DFT results

When Ag3RuF7 (Cm, no. 8) is calculated with B3LYP, the maximum spin magnetic moment on a single atom is 1.617 μ_B.

When SrCuCrS3 (P21/m) (spins parallel) is calculated with LDA (VWN)+U, the maximum spin magnetic moment on a single atom is 2.944 μ_B.

We ran DFT-LDA on Mg6MnO8 (Fm-3m, no. 225) (uniaxial strain ε = +1% along [001]) and found that its maximum spin magnetic moment on a single atom is 2.657 μ_B.

When Ba3MgFe2O9 (P-3m1, no. 164) is calculated with DFT-LDA, the maximum spin magnetic moment on a single atom is 2.122 μ_B.

We ran LDA (VWN) on HoSCl (Pmmn, no. 59) (P = 8 GPa) and found that its maximum spin magnetic moment on a single atom is 3.752 μ_B.

When Ba6Ni5O15 (R32, no. 155) is calculated with optB86b-vdW+U, the maximum spin magnetic moment on a single atom is 1.721 μ_B.

When Cd2FeHgTe4 (Pmm2) is calculated with BEEF-vdW, the maximum spin magnetic moment on a single atom is 3.211 μ_B.

Experiment gives unstrained Rb2FeF5 (Pnma) an ordered moment of 3.5 μB (for Fe, extrapolated to 0 K). We ran DFT (PBEsol) on Rb2FeF5 (P4/mmm, no. 123) (uniaxial strain ε = -3% along [001]) (remark: doubtful: the result may have an error that comes from the set-up or the analysis) and found that its maximum spin magnetic moment on a single atom is 3.824 μ_B.

We ran PBE+U on NaCrHfO4 (Pmc21, no. 26) and found that its maximum spin magnetic moment on a single atom is 2.960 μ_B.

We ran r²SCAN+rVV10 on FeWO4Cl (Pmmn) (spins up-up-down-down) and found that its maximum spin magnetic moment on a single atom is 4.071 μ_B and its total energy with respect to the ferromagnetically initialised state is -8.245 meV per Fe atom.

We ran LMBJ on CuAs2O6 (P-1, no. 2) (uniaxially strained by -2.4% along [010], zero transverse strain) and found that its maximum spin magnetic moment on a single atom is 0.807 μ_B.

We ran PBEsol+SOC on KAgRuCl6 (P312, no. 149) and found that its maximum spin magnetic moment on a single atom is 1.227 μ_B and its largest magnitude of the atomic orbital moment μL is 0.140 μ_B.

Measurements on MnS (wurtzite, P63mc) find an ordered moment of 5 μB (for Mn). We ran BLYP on gamma-MnS (P63mc) (spins 90° spiral) and found that its maximum spin magnetic moment on a single atom is 4.555 μ_B and its E − E(FM start) is -96.70 meV per Mn atom.

We ran MS2 on Mg2Mn2S3Se (Cm, no. 8) (uniaxially strained by +3% along [001], zero transverse strain) and found that its maximum spin magnetic moment on a single atom is 4.369 μ_B.

We ran HSE06 hybrid DFT on SrSc2FeO6 (R-3, no. 148) and found that its maximum spin magnetic moment on a single atom is 2.048 μ_B.

We ran HSE06 hybrid DFT on BaYb2NiO5 (Immm, no. 71) (remark: 4f moments left out) and found that its maximum spin magnetic moment on a single atom is 1.700 μ_B.

When MoPF6 (R-3, no. 148) is calculated with r²SCAN50, the maximum spin magnetic moment on a single atom is 2.668 μ_B and the median energy of optical transitions is 14.15 eV.

When Na2NiCl5 (I4mm, no. 107) is calculated with r²SCAN+SOC, the maximum spin magnetic moment on a single atom is 0.850 μ_B and the largest magnitude of the atomic orbital moment μL is 0.020 μ_B.

We ran r2SCAN meta-GGA on NdPt2Zn3 (P6/mmm, no. 191) and found that its maximum spin magnetic moment on a single atom is 2.864 μ_B.

We ran DFT-LDA on Sn2MnSe3S3 (Cm, no. 8) ((001) biaxial strain, ε = +1.5%) and found that its maximum spin magnetic moment on a single atom is 2.923 μ_B.

When Mn3AsCl2Br (Pm, no. 6) is calculated with HSE06 hybrid DFT, the maximum spin magnetic moment on a single atom is 4.545 μ_B.

When Ba3IrO6 (C2/m, no. 12) ((010) biaxial strain, ε = -1.2%) is calculated with HSE06 hybrid DFT, the maximum spin magnetic moment on a single atom is 1.718 μ_B, the ΔE vs. the undeformed cell is 2.548 meV/atom and the average in-plane stress (tensile positive) is -1.997 GPa.

We ran B1WC on C6H15Cl3CuN2O (Pna21) and found that its maximum spin magnetic moment on a single atom is 0.629 μ_B.

As measured, Ba2MoNiO6 (Fm-3m) has an ordered moment of 2.04 μB (for Ni, by neutron diffraction, on a powder). When double perovskite Ba2MoNiO6 (Fm-3m, no. 225) is calculated with LMBJ (remark: not the ground state), the maximum spin magnetic moment on a single atom is 1.802 μ_B.